Simulation summary

When wurtzite CdTe (P63mc) is calculated with PET-OMAD-S (machine-learned potential), the V/N is 34.3 Å^3/atom. When CdTe (F-43m) is measured, the volume is 34.01 Å³/atom (diffraction).
We ran GFN1-xTB (tight binding) on Al4PAs2Sb (Pm) (+2.4% uniaxial strain along [001]) and found that its strain energy per atom is 2.895 meV/atom and its uniaxial stress (tension positive) is 1.685 GPa.